Computed values

double perovskite Cs₂NaInCl₆
functional: HSE06
calculated Eg (direct): 4.57 eV
calculated E_gap with SO coupling: 4.55 eV
observed: optical gap 4.9 eV (powder, UV-vis absorption)

Li(NH₃)₂Br [C2/c]
functional: r2SCAN+rVV10
calculated Eg (direct): 4.75 eV

CsMnCr₂O₈ [P1̄]
functional: HSE06
calculated Eg (direct): 2.81 eV

Bi₂NiPdO₆ [P2₁/c]
functional: HSE06
calculated Eg (direct): 1.81 eV
calculated E_gap with SO coupling: 1.76 eV

AgInGa₂Cl₈ [P3̄]
functional: HSE06
calculated Eg (direct): 4.81 eV
calculated E_gap with SO coupling: 4.71 eV

C₁₂H₁₂Cl₂N₂Zn [P2₁/m]
functional: HSE06
calculated Eg (direct): 3.75 eV
calculated E_gap with SO coupling: 3.75 eV

Li₆Y(BO₃)₃ [P2₁/c]
functional: r2SCAN
calculated Eg (direct): 5.42 eV

Rb₄Ag₂SbP [Amm2]
functional: HSE06
calculated Eg (direct): 1.83 eV
calculated E_gap with SO coupling: 1.80 eV
calculated min. direct gap (incl. SOC): 1.80 eV